{"compound": "monoclinic CeCs₂I₅Br", "space_group": "Cm, No. 8", "method": "r2SCAN", "lattice constant a [Å]": 14.40, "lattice constant b [Å]": 8.435, "lattice constant c [Å]": 6.919, "density [g/cm³]": 4.431, "mean distance to the nearest neighbour [Å]": 3.184, "β of the conventional cell [°]": 92.12}
{"compound": "4Hb-TaS₂", "method": "r²SCAN+D3(BJ)", "lattice constant a [Å]": 3.341, "lattice constant c [Å]": 23.81, "density [g/cm³]": 7.072, "mean distance to the nearest neighbour [Å]": 2.464, "mean distance from Ta to its 6 nearest neighbours [Å]": 2.464, "observed": "a = 3.332, c = 23.62 Å (4Hb); TaS2 (hexagonal, P63/mmc): density = 6.86 g/cm³"}
{"compound": "tetragonal WSiO₄", "space_group": "I4₁md, No. 109", "method": "r2SCAN", "lattice constant a [Å]": 6.121, "lattice constant c [Å]": 6.057, "density [g/cm³]": 8.077, "mean distance to the nearest neighbour [Å]": 1.789, "mean distance from W to its 6 nearest neighbours [Å]": 2.025}
{"compound": "V₂CSn MAX phase", "space_group": "P6₃/mmc, No. 194", "method": "r2SCAN", "lattice constant a [Å]": 3.116, "lattice constant c [Å]": 12.83, "density [g/cm³]": 7.157, "mean distance to the nearest neighbour [Å]": 2.251, "mean distance from Sn to its 12 nearest neighbours [Å]": 2.994, "observed": "a = 2.979, c = 13.444 Å"}
{"compound": "trigonal Nb₂C", "space_group": "P3̄m1, No. 164", "method": "r2SCAN", "lattice constant a [Å]": 3.132, "lattice constant c [Å]": 4.982, "density [g/cm³]": 7.761, "mean distance to the nearest neighbour [Å]": 2.197, "mean distance from Nb to its 3 nearest neighbours [Å]": 2.197, "observed": "a = 3.128, c = 4.974 Å (Mo2C type, pseudohexagonal), density = 7.85 g/cm³ (Mo2C type, x-ray)"}
{"compound": "monoclinic AgO", "space_group": "C2/m, No. 12", "method": "r²SCAN+D3(BJ)", "remark": "doubtful: two programs disagree under rev-vdW-DF2", "lattice constant a [Å]": 6.097, "lattice constant c [Å]": 6.048}
{"compound": "SrSiO3", "space_group": "Pm-3m", "method": "r2SCAN", "lattice constant a [Å]": 3.662, "density [g/cm³]": 5.534, "mean distance to the nearest neighbour [Å]": 1.983, "mean distance from Si to its 6 nearest neighbours [Å]": 1.831, "observed": "SrSiO3 (hexagonal SrSiO3): density = 3.65 g/cm³ (single crystal)"}
{"compound": "monoclinic AuAgBa₄O₄F₂", "space_group": "C2/m, No. 12", "method": "HSE06", "lattice constant a [Å]": 18.14, "lattice constant b [Å]": 4.194, "lattice constant c [Å]": 7.255, "density [g/cm³]": 5.804, "mean distance to the nearest neighbour [Å]": 2.344, "β of the conventional cell [°]": 97.59}
{"compound": "InSb₂Se", "system": "atomically thin sheet, two layers, parallel, Sb over Sb", "method": "r²SCAN+D3(BJ)", "lattice constant a [Å]": 4.078, "mean distance to the nearest neighbour [Å]": 2.786, "height between the outermost atoms [Å]": 13.06, "spacing of the two layers' centres [Å]": 7.831}
{"compound": "cubic ZnNi₄Sc", "space_group": "F4̄3m, No. 216", "method": "r2SCAN", "lattice constant a [Å]": 6.691, "density [g/cm³]": 7.652, "mean distance to the nearest neighbour [Å]": 2.491, "mean distance from Zn to its 16 nearest neighbours [Å]": 2.804}
{"compound": "MgCaSbI", "system": "atomically thin sheet, two layers, turned 180°, I over I", "method": "HSE06+D3", "lattice constant a [Å]": 4.603, "mean distance to the nearest neighbour [Å]": 2.988, "height between the outermost atoms [Å]": 26.26, "spacing of the two layers' centres [Å]": 15.25}
{"compound": "cubic VMn₂Si", "space_group": "F4̄3m, No. 216", "method": "PBEsol", "remark": "doubtful", "lattice constant a [Å]": 5.671, "density [g/cm³]": 6.880, "mean distance to the nearest neighbour [Å]": 2.456, "mean distance from Mn to its 8 nearest neighbours [Å]": 2.456}
{"compound": "tetragonal CuMoTi", "space_group": "P4/nmm, No. 129", "method": "r2SCAN", "lattice constant a [Å]": 3.139, "lattice constant c [Å]": 8.817, "density [g/cm³]": 7.927, "mean distance to the nearest neighbour [Å]": 2.625, "mean distance from Mo to its 14 nearest neighbours [Å]": 2.886}
{"compound": "tetragonal TiRb₂Cl₅", "space_group": "P4/mmm, No. 123", "method": "r2SCAN", "lattice constant a [Å]": 7.170, "lattice constant c [Å]": 4.805, "density [g/cm³]": 2.663, "mean distance to the nearest neighbour [Å]": 2.682, "mean distance from Rb to its 10 nearest neighbours [Å]": 3.513}
{"compound": "cubic AlPtCoMn", "space_group": "F4̄3m, No. 216", "method": "PBEsol", "lattice constant a [Å]": 5.911, "density [g/cm³]": 10.80, "mean distance to the nearest neighbour [Å]": 2.560, "mean distance from Al to its 8 nearest neighbours [Å]": 2.560}
{"compound": "Ge2SeTe", "system": "sheet, two layers, turned 180°, Se over a deeper Ge", "method": "rev-vdW-DF2", "lattice constant a [Å]": 3.936, "mean distance to the nearest neighbour [Å]": 2.691, "height between the outermost atoms [Å]": 13.21, "spacing of the two layers' centres [Å]": 7.898}
{"compound": "ZrSnSSe3", "space_group": "Cm", "method": "r²SCAN+D3(BJ)", "lattice constant a [Å]": 13.93, "lattice constant b [Å]": 3.761, "lattice constant c [Å]": 6.594, "density [g/cm³]": 5.198, "mean distance to the nearest neighbour [Å]": 2.619, "β of the conventional cell [°]": 117.6}
{"compound": "orthorhombic RuB₂", "method": "r2SCAN", "lattice constant a [Å]": 2.870, "lattice constant b [Å]": 4.646, "lattice constant c [Å]": 4.040, "density [g/cm³]": 7.564, "mean distance to the nearest neighbour [Å]": 1.933, "mean distance from B to its 3 nearest neighbours [Å]": 1.862, "observed": "a = 2.865 Å (neutron powder diffraction, on the paper's own axes), density = 7.567 g/cm³ (X-ray)"}
{"compound": "tetragonal Ni₄Co₃Mo", "space_group": "I4/mmm, No. 139", "method": "r2SCAN", "lattice constant a [Å]": 3.484, "lattice constant c [Å]": 14.74, "density [g/cm³]": 9.423, "mean distance to the nearest neighbour [Å]": 2.464, "mean distance from Ni to its 12 nearest neighbours [Å]": 2.511}
{"compound": "tetragonal Bi₂CoLa", "space_group": "P4/nmm, No. 129", "method": "PBEsol", "lattice constant a [Å]": 4.522, "lattice constant c [Å]": 9.814, "density [g/cm³]": 10.19, "mean distance to the nearest neighbour [Å]": 2.915, "mean distance from La to its 13 nearest neighbours [Å]": 3.353}
{"compound": "hexagonal PbPt₂Y", "space_group": "P6₃/mmc, No. 194", "method": "r2SCAN", "lattice constant a [Å]": 4.639, "lattice constant c [Å]": 9.046, "density [g/cm³]": 13.52, "mean distance to the nearest neighbour [Å]": 2.865, "mean distance from Pb to its 6 nearest neighbours [Å]": 2.811}
{"compound": "tetragonal Ga₂Se₂Te", "space_group": "I4₁md, No. 109", "method": "r2SCAN", "lattice constant a [Å]": 7.339, "lattice constant c [Å]": 10.82, "density [g/cm³]": 4.846, "mean distance to the nearest neighbour [Å]": 2.454, "mean distance from Te to its 2 nearest neighbours [Å]": 2.570, "observed": "a = 7.261, c = 10.72 Å (diffraction)"}
{"compound": "orthorhombic Ce₃CaSe₄", "space_group": "Cmmm, No. 65", "method": "PBEsol", "lattice constant a [Å]": 8.312, "lattice constant b [Å]": 11.72, "lattice constant c [Å]": 4.126, "density [g/cm³]": 6.412, "mean distance to the nearest neighbour [Å]": 2.914, "mean distance from Se to its 6 nearest neighbours [Å]": 2.929}
{"compound": "BaCo2Ga2", "space_group": "I4/mmm", "method": "PBEsol", "lattice constant a [Å]": 4.202, "lattice constant c [Å]": 10.95, "density [g/cm³]": 6.775, "mean distance to the nearest neighbour [Å]": 2.557, "mean distance from Ga to its 4 nearest neighbours [Å]": 2.339}